DFT results

r2SCAN run on HfIr3B4 [P63/m] finished: V/N = 10.9 Å³/atom; vs observed: volume 10.75 Å³/atom (diffraction)
r2SCAN run on Mn5Fe13Ga7Ge3 [Pmm2] finished: V/N = 12.8 Å³/atom
r2SCAN run on EuCu5 [P6/mmm] finished: V/N = 15.2 Å³/atom
r2SCAN+rVV10 run on NiHfF8 [C2/m] finished: V/N = 12.0 Å³/atom
r2SCAN run on RbVO2(IO3)2 [P-1] finished: V/N = 16.4 Å³/atom
r2SCAN run on DyRhBi [P-62m] finished: V/N = 22.1 Å³/atom
r2SCAN run on PrPt5 [P6/mmm] finished: V/N = 18.5 Å³/atom; vs observed: volume 18.10 Å³/atom (diffraction)
r2SCAN+rVV10 run on ThCr2Si2-type LuIr2Si2 [I4/mmm] finished: V/N = 15.9 Å³/atom
PBEsol run on KRaBaPt [P3m1] finished: V/N = 50.6 Å³/atom
r2SCAN run on K3TiF7 [R-3m] finished: V/N = 17.0 Å³/atom
r2SCAN run on PaAl4 [Cmcm] finished: V/N = 19.1 Å³/atom
r2SCAN run on LiGdCu2As2 [P-3m1] finished: V/N = 16.6 Å³/atom